| Formula | Space group | Method | Result | expt. |
|---|---|---|---|---|
| monoclinic HfO2 | P21/c | Boltzmann equation in r²SCAN | coherence fraction κC/(κP + κC) at 300 K from r2SCAN BTE calculations 2.87 %; ratio of maximum to minimum directional lattice thermal conductivity at 300 K from the Boltzmann transport equation with the r2SCAN functional 1.34; 300 K lattice thermal conductivity (LTC) in the lowest-κ direction from r2SCAN Boltzmann transport calculations 10.30 W/mK; mean relative phonon linewidth at 300 K (BTE, r2SCAN) 1.39 %; avg. lattice thermal conductivity (LTC) at 300 K with the r2SCAN meta-GGA 12.3 W/mK | thermal conductivity 1.14 W/(m K) (monoclinic) |
| monoclinic Na₂TeO₃ | P2₁/c, monoclinic | Boltzmann equation in r²SCAN | coherence fraction κC/(κP + κC) at 300 K from r2SCAN BTE calculations 16.96 %; ratio of maximum to minimum directional lattice thermal conductivity at 300 K from the Boltzmann transport equation with the r2SCAN functional 1.10; 300 K lattice thermal conductivity (LTC) in the lowest-κ direction from r2SCAN Boltzmann transport calculations 1.77 W/mK; mean relative phonon linewidth at 300 K (BTE, r2SCAN) 4.85 %; avg. lattice thermal conductivity (LTC) at 300 K with the r2SCAN meta-GGA 1.85 W/mK | - |
| hexagonal LiBC | P6₃/mmc, hexagonal | Boltzmann equation in r²SCAN | coherence fraction κC/(κP + κC) at 300 K from r2SCAN BTE calculations 0.40 %; ratio of maximum to minimum directional lattice thermal conductivity at 300 K from the Boltzmann transport equation with the r2SCAN functional 4.76; 300 K lattice thermal conductivity (LTC) in the lowest-κ direction from r2SCAN Boltzmann transport calculations 27.08 W/mK; mean relative phonon linewidth at 300 K (BTE, r2SCAN) 0.70 %; direction-averaged lattice contribution to the thermal conductivity at 300 K from Boltzmann transport theory at the r2SCAN level 94.89 W/mK; average lattice thermal conductivity at 300 K for a grain size of 20 nm (r2SCAN) 28.23 W/mK | - |
| LaPr3Ga4O12 | Pm | Boltzmann equation in r²SCAN | coherence fraction κC/(κP + κC) at 300 K from r2SCAN BTE calculations 11.00 %; ratio of maximum to minimum directional lattice thermal conductivity at 300 K from the Boltzmann transport equation with the r2SCAN functional 1.31; 300 K lattice thermal conductivity (LTC) in the lowest-κ direction from r2SCAN Boltzmann transport calculations 4.71 W/mK; mean relative phonon linewidth at 300 K (BTE, r2SCAN) 2.90 %; direction-averaged lattice contribution to the thermal conductivity at 300 K from Boltzmann transport theory at the r2SCAN level 5.31 W/mK; average lattice thermal conductivity at 300 K for a grain size of 20 nm (r2SCAN) 2.53 W/mK | - |
| rhombohedral ordered Mg₀.₅Zn₀.₅O | R3̄m, rhombohedral | Boltzmann equation in r²SCAN | coherence fraction κC/(κP + κC) at 300 K from r2SCAN BTE calculations 4.00 %; ratio of maximum to minimum directional lattice thermal conductivity at 300 K from the Boltzmann transport equation with the r2SCAN functional 1.24; 300 K lattice thermal conductivity (LTC) in the lowest-κ direction from r2SCAN Boltzmann transport calculations 9.80 W/mK; mean relative phonon linewidth at 300 K (BTE, r2SCAN) 2.80 %; avg. lattice thermal conductivity (LTC) at 300 K with the r2SCAN meta-GGA 11.4 W/mK | - |
| tetragonal MnSr₂SbO₆ | I4/m, tetragonal | Boltzmann equation in r²SCAN | coherence fraction κC/(κP + κC) at 300 K from r2SCAN BTE calculations 8.94 %; mean relative phonon linewidth at 300 K (BTE, r2SCAN) 2.90 % | - |
| Cu2HfSe3 | C2/m | Boltzmann equation in r²SCAN | coherence fraction κC/(κP + κC) at 300 K from r2SCAN BTE calculations 11.11 %; ratio of maximum to minimum directional lattice thermal conductivity at 300 K from the Boltzmann transport equation with the r2SCAN functional 2.12; 300 K lattice thermal conductivity (LTC) in the lowest-κ direction from r2SCAN Boltzmann transport calculations 0.82 W/mK; mean relative phonon linewidth at 300 K (BTE, r2SCAN) 5.51 %; avg. lattice thermal conductivity (LTC) at 300 K with the r2SCAN meta-GGA 1.34 W/mK | - |
| trigonal ZnMg₂O₃ | P3̄m1, trigonal | Boltzmann equation in r²SCAN | coherence fraction κC/(κP + κC) at 300 K from r2SCAN BTE calculations 3.96 %; ratio of maximum to minimum directional lattice thermal conductivity at 300 K from the Boltzmann transport equation with the r2SCAN functional 1.59; 300 K lattice thermal conductivity (LTC) in the lowest-κ direction from r2SCAN Boltzmann transport calculations 9.01 W/mK; mean fractional phonon linewidth ⟨Γ/ω⟩ at T = 300 K from r²SCAN 1.9 %; avg. lattice thermal conductivity (LTC) at 300 K with the r2SCAN meta-GGA 12.54 W/mK | - |
| monoclinic Bi₂Sr₂O₂Te₃ | C2/m, monoclinic | Boltzmann equation in r²SCAN+rVV10 | coherence fraction κC/(κP + κC) at 300 K from r2SCAN BTE calculations 6.85 %; ratio of maximum to minimum directional lattice thermal conductivity at 300 K from the Boltzmann transport equation with the r2SCAN functional 2.98; κ_lat along the lowest-conductivity axis (T = 300 K, r2SCAN+rVV10) 0.83 W/mK; mean relative phonon linewidth at 300 K (dispersion-corrected r2SCAN) 1.9 %; direction-averaged lattice contribution to the thermal conductivity at 300 K from Boltzmann transport theory at the r2SCAN level 1.58 W/mK | - |
| monoclinic CsPN₂ | C2/c, monoclinic | Boltzmann equation in r²SCAN | coherence fraction κC/(κP + κC) at 300 K from r2SCAN BTE calculations 1.21 %; ratio of maximum to minimum directional lattice thermal conductivity at 300 K from the Boltzmann transport equation with the r2SCAN functional 57.05; 300 K lattice thermal conductivity (LTC) in the lowest-κ direction from r2SCAN Boltzmann transport calculations 0.84 W/mK; mean relative phonon linewidth at 300 K (BTE, r2SCAN) 3.23 %; direction-averaged lattice contribution to the thermal conductivity at 300 K from Boltzmann transport theory at the r2SCAN level 16.54 W/mK | - |
| rhombohedral MgZrB₂O₆ | R3̄, rhombohedral | Boltzmann equation in r²SCAN | coherence fraction κC/(κP + κC) at 300 K from r2SCAN BTE calculations 3.16 %; κL,max/κL,min (r2SCAN, 300 K) 1.28; lattice thermal conductivity along the least conductive direction at 300 K (r2SCAN) 7.77 W/mK; mean fractional phonon linewidth ⟨Γ/ω⟩ at T = 300 K from r²SCAN 1.2 %; direction-averaged lattice contribution to the thermal conductivity at 300 K from Boltzmann transport theory at the r2SCAN level 9.21 W/mK | - |
| tetragonal SnInCuSe₄ | I4̄, tetragonal | Boltzmann equation in r²SCAN+rVV10 | coherence fraction κC/(κP + κC) at 300 K from r2SCAN BTE calculations 1.50 %; ratio of maximum to minimum directional lattice thermal conductivity at 300 K from the Boltzmann transport equation with the r2SCAN functional 1.40; 300 K lattice thermal conductivity (LTC) in the lowest-κ direction from r2SCAN Boltzmann transport calculations 3.44 W/mK; mean relative phonon linewidth at 300 K (BTE, r2SCAN) 1.31 %; direction-averaged lattice contribution to the thermal conductivity at 300 K from Boltzmann transport theory at the r2SCAN level 3.90 W/mK; mean phonon thermal conductivity κph at 300 K and 20 nm grain size calculated using r2SCAN with van der Waals corrections 1.16 W/mK | - |
| orthorhombic SrN₆ | Fddd, orthorhombic | Boltzmann equation in r²SCAN | coherence fraction κC/(κP + κC) at 300 K from r2SCAN BTE calculations 25.10 %; ratio of maximum to minimum directional lattice thermal conductivity at 300 K from the Boltzmann transport equation with the r2SCAN functional 1.51; 300 K lattice thermal conductivity (LTC) in the lowest-κ direction from r2SCAN Boltzmann transport calculations 1.24 W/mK; mean relative phonon linewidth at 300 K (BTE, r2SCAN) 7.72 %; avg. lattice thermal conductivity (LTC) at 300 K with the r2SCAN meta-GGA 1.57 W/mK | - |
| orthorhombic Sc₂TeS₂ | Immm, orthorhombic | Boltzmann equation in r²SCAN | coherence fraction κC/(κP + κC) at 300 K from r2SCAN BTE calculations 2.37 %; ratio of maximum to minimum directional lattice thermal conductivity at 300 K from the Boltzmann transport equation with the r2SCAN functional 1.52; 300 K lattice thermal conductivity (LTC) in the lowest-κ direction from r2SCAN Boltzmann transport calculations 4.93 W/mK; mean relative phonon linewidth at 300 K (BTE, r2SCAN) 2.95 %; direction-averaged lattice contribution to the thermal conductivity at 300 K from Boltzmann transport theory at the r2SCAN level 6.60 W/mK; average lattice thermal conductivity at 300 K for a grain size of 50 nm (r2SCAN) 3.5 W/mK | - |
| Bi2SeS2 | R-3m | Boltzmann equation in r²SCAN+rVV10 | coherence fraction κC/(κP + κC) at 300 K from r2SCAN BTE calculations 6.00 %; ratio of maximum to minimum directional lattice thermal conductivity at 300 K from the Boltzmann transport equation with the r2SCAN functional 3.41; κ_lat along the lowest-conductivity axis (T = 300 K, r2SCAN+rVV10) 0.86 W/mK; mean relative phonon linewidth at 300 K (dispersion-corrected r2SCAN) 3.6 %; direction-averaged lattice contribution to the thermal conductivity at 300 K from Boltzmann transport theory at the r2SCAN level 2.25 W/mK | Bi2SeS2 (Pnma): thermal conductivity 0.87 W/(m K) (polycrystal, 99% dense, 295 K, less the electrons' part, laser flash) |
| O3-NaScO2 | R-3m | Boltzmann equation in r²SCAN | coherence fraction κC/(κP + κC) at 300 K from r2SCAN BTE calculations 1.67 %; ratio of maximum to minimum directional lattice thermal conductivity at 300 K from the Boltzmann transport equation with the r2SCAN functional 2.23; 300 K lattice thermal conductivity (LTC) in the lowest-κ direction from r2SCAN Boltzmann transport calculations 6.93 W/mK; mean relative phonon linewidth at 300 K (BTE, r2SCAN) 1.66 %; avg. lattice thermal conductivity (LTC) at 300 K with the r2SCAN meta-GGA 12.6 W/mK | - |
| Mg2GaPN4 | Pmn21 | Boltzmann equation in r²SCAN | coherence fraction κC/(κP + κC) at 300 K from r2SCAN BTE calculations 0.49 %; ratio of maximum to minimum directional lattice thermal conductivity at 300 K from the Boltzmann transport equation with the r2SCAN functional 1.52; 300 K lattice thermal conductivity (LTC) in the lowest-κ direction from r2SCAN Boltzmann transport calculations 33.10 W/mK; mean fractional phonon linewidth ⟨Γ/ω⟩ at T = 300 K from r²SCAN 0.6 %; avg. lattice thermal conductivity (LTC) at 300 K with the r2SCAN meta-GGA 43.46 W/mK | - |
| monoclinic Be₂MgSe₃ | Cc, monoclinic | Boltzmann equation in r²SCAN | coherence fraction κC/(κP + κC) at 300 K from r2SCAN BTE calculations 0.98 %; ratio of maximum to minimum directional lattice thermal conductivity at 300 K from the Boltzmann transport equation with the r2SCAN functional 1.06; lattice thermal conductivity along the least conductive direction at 300 K (r2SCAN) 19.0 W/mK; mean relative phonon linewidth at 300 K (BTE, r2SCAN) 0.60 %; direction-averaged lattice contribution to the thermal conductivity at 300 K from Boltzmann transport theory at the r2SCAN level 19.42 W/mK | - |
| hexagonal MoN₂ | P6̄m2, hexagonal | Boltzmann equation in r²SCAN | coherence fraction κC/(κP + κC) at 300 K from r2SCAN BTE calculations 0.01 %; ratio of maximum to minimum directional lattice thermal conductivity at 300 K from the Boltzmann transport equation with the r2SCAN functional 1.27; 300 K lattice thermal conductivity (LTC) in the lowest-κ direction from r2SCAN Boltzmann transport calculations 143.19 W/mK; mean relative phonon linewidth at 300 K (BTE, r2SCAN) 0.20 %; avg. lattice thermal conductivity (LTC) at 300 K with the r2SCAN meta-GGA 155.85 W/mK | - |
| M-type LuTaO4 | C2/c | Boltzmann equation in r²SCAN | coherence fraction κC/(κP + κC) at 300 K from r2SCAN BTE calculations 6.81 %; κL,max/κL,min (r2SCAN, 300 K) 1.6; lattice thermal conductivity along the least conductive direction at 300 K (r2SCAN) 4.25 W/mK; mean fractional phonon linewidth ⟨Γ/ω⟩ at T = 300 K from r²SCAN 2.3 %; direction-averaged lattice contribution to the thermal conductivity at 300 K from Boltzmann transport theory at the r2SCAN level 5.76 W/mK | - |
| Cu2InAlTe4 | I-4 | Boltzmann equation in r²SCAN | coherence fraction κC/(κP + κC) at 300 K from r2SCAN BTE calculations 0.96 %; ratio of maximum to minimum directional lattice thermal conductivity at 300 K from the Boltzmann transport equation with the r2SCAN functional 1.08; 300 K lattice thermal conductivity (LTC) in the lowest-κ direction from r2SCAN Boltzmann transport calculations 7.07 W/mK; mean relative phonon linewidth at 300 K (BTE, r2SCAN) 1.23 %; avg. lattice thermal conductivity (LTC) at 300 K with the r2SCAN meta-GGA 7.43 W/mK | - |
| zinc-blende BePo | F4̄3m, cubic | Boltzmann equation in r²SCAN | coherence fraction κC/(κP + κC) at 300 K from r2SCAN BTE calculations 0.26 %; ratio of maximum to minimum directional lattice thermal conductivity at 300 K from the Boltzmann transport equation with the r2SCAN functional 1.00; lattice thermal conductivity along the least conductive direction at 300 K (r2SCAN) 49.2 W/mK; mean relative phonon linewidth at 300 K (BTE, r2SCAN) 0.61 %; direction-averaged lattice contribution to the thermal conductivity at 300 K from Boltzmann transport theory at the r2SCAN level 49.22 W/mK | - |
| tetragonal Hf₂Ba₃O₇ | I4/mmm, tetragonal | Boltzmann equation in r²SCAN | coherence fraction κC/(κP + κC) at 300 K from r2SCAN BTE calculations 9.00 %; ratio of maximum to minimum directional lattice thermal conductivity at 300 K from the Boltzmann transport equation with the r2SCAN functional 1.90; lattice thermal conductivity along the least conductive direction at 300 K (r2SCAN) 2.70 W/mK; mean relative phonon linewidth at 300 K (BTE, r2SCAN) 2.79 %; direction-averaged lattice contribution to the thermal conductivity at 300 K from Boltzmann transport theory at the r2SCAN level 4.31 W/mK | - |
| chalcopyrite AgGaSe2 | I-42d | Boltzmann equation in r²SCAN | coherence fraction κC/(κP + κC) at 300 K from r2SCAN BTE calculations 15.12 %; ratio of maximum to minimum directional lattice thermal conductivity at 300 K from the Boltzmann transport equation with the r2SCAN functional 1.16; 300 K lattice thermal conductivity (LTC) in the lowest-κ direction from r2SCAN Boltzmann transport calculations 0.74 W/mK; mean fractional phonon linewidth ⟨Γ/ω⟩ at T = 300 K from r²SCAN 5.0 %; direction-averaged lattice contribution to the thermal conductivity at 300 K from Boltzmann transport theory at the r2SCAN level 0.81 W/mK | thermal conductivity 1 W/(m K) (295 K) |
| monoclinic Cu₂SiS₃ | - | Boltzmann equation in r²SCAN | coherence fraction κC/(κP + κC) at 300 K from r2SCAN BTE calculations 3.44 %; ratio of maximum to minimum directional lattice thermal conductivity at 300 K from the Boltzmann transport equation with the r2SCAN functional 1.20; 300 K lattice thermal conductivity (LTC) in the lowest-κ direction from r2SCAN Boltzmann transport calculations 4.20 W/mK; mean relative phonon linewidth at 300 K (BTE, r2SCAN) 3.80 %; direction-averaged lattice contribution to the thermal conductivity at 300 K from Boltzmann transport theory at the r2SCAN level 4.52 W/mK | thermal conductivity 1.2 W/(m K) (low-temperature allotrope, polycrystal, 298 K) |
| tetragonal Sn₂ZnBeAs₄ | I4̄, tetragonal | Boltzmann equation in r²SCAN | coherence fraction κC/(κP + κC) at 300 K from r2SCAN BTE calculations 0.26 %; ratio of maximum to minimum directional lattice thermal conductivity at 300 K from the Boltzmann transport equation with the r2SCAN functional 1.16; 300 K lattice thermal conductivity (LTC) in the lowest-κ direction from r2SCAN Boltzmann transport calculations 16.66 W/mK; mean relative phonon linewidth at 300 K (BTE, r2SCAN) 0.44 %; direction-averaged lattice contribution to the thermal conductivity at 300 K from Boltzmann transport theory at the r2SCAN level 18.40 W/mK | - |
| orthorhombic Sc₃BO₆ | Cmc2₁, orthorhombic | Boltzmann equation in r²SCAN | coherence fraction κC/(κP + κC) at 300 K from r2SCAN BTE calculations 10.65 %; mean fractional phonon linewidth ⟨Γ/ω⟩ at T = 300 K from r²SCAN 1.7 %; direction-averaged lattice contribution to the thermal conductivity at 300 K from Boltzmann transport theory at the r2SCAN level 5.92 W/mK | - |
| rhombohedral PdLi₈O₆ | R3̄, rhombohedral | Boltzmann equation in r²SCAN | coherence fraction κC/(κP + κC) at 300 K from r2SCAN BTE calculations 17.05 %; ratio of maximum to minimum directional lattice thermal conductivity at 300 K from the Boltzmann transport equation with the r2SCAN functional 1.21; 300 K lattice thermal conductivity (LTC) in the lowest-κ direction from r2SCAN Boltzmann transport calculations 4.74 W/mK; mean relative phonon linewidth at 300 K (BTE, r2SCAN) 4.04 %; avg. lattice thermal conductivity (LTC) at 300 K with the r2SCAN meta-GGA 5.06 W/mK | - |
| rhombohedral ordered AlAs₀.₅P₀.₅ | R3m, rhombohedral | Boltzmann equation in r²SCAN | coherence fraction κC/(κP + κC) at 300 K from r2SCAN BTE calculations 0.15 %; ratio of maximum to minimum directional lattice thermal conductivity at 300 K from the Boltzmann transport equation with the r2SCAN functional 1.39; 300 K lattice thermal conductivity (LTC) in the lowest-κ direction from r2SCAN Boltzmann transport calculations 49.90 W/mK; mean relative phonon linewidth at 300 K (BTE, r2SCAN) 0.33 %; avg. lattice thermal conductivity (LTC) at 300 K with the r2SCAN meta-GGA 62.8 W/mK | - |
| Mg2InAsN4 | Pmn21 | Boltzmann equation in r²SCAN | coherence fraction κC/(κP + κC) at 300 K from r2SCAN BTE calculations 0.42 %; ratio of maximum to minimum directional lattice thermal conductivity at 300 K from the Boltzmann transport equation with the r2SCAN functional 1.31; lattice thermal conductivity along the least conductive direction at 300 K (r2SCAN) 30.0 W/mK; mean relative phonon linewidth at 300 K (BTE, r2SCAN) 0.55 %; direction-averaged lattice contribution to the thermal conductivity at 300 K from Boltzmann transport theory at the r2SCAN level 36.19 W/mK | - |
| BaMg2O3 | Immm | Boltzmann equation in r²SCAN | coherence fraction κC/(κP + κC) at 300 K from r2SCAN BTE calculations 4.06 %; ratio of maximum to minimum directional lattice thermal conductivity at 300 K from the Boltzmann transport equation with the r2SCAN functional 1.41; lattice thermal conductivity along the least conductive direction at 300 K (r2SCAN) 7.90 W/mK; mean relative phonon linewidth at 300 K (BTE, r2SCAN) 1.84 %; direction-averaged lattice contribution to the thermal conductivity at 300 K from Boltzmann transport theory at the r2SCAN level 9.53 W/mK | - |
| rhombohedral Ti₈O₁₃ | R3̄, rhombohedral | Boltzmann equation in r²SCAN | coherence fraction κC/(κP + κC) at 300 K from r2SCAN BTE calculations 26.81 %; ratio of maximum to minimum directional lattice thermal conductivity at 300 K from the Boltzmann transport equation with the r2SCAN functional 1.13; 300 K lattice thermal conductivity (LTC) in the lowest-κ direction from r2SCAN Boltzmann transport calculations 2.48 W/mK; mean relative phonon linewidth at 300 K (BTE, r2SCAN) 4.46 %; direction-averaged lattice contribution to the thermal conductivity at 300 K from Boltzmann transport theory at the r2SCAN level 2.59 W/mK | - |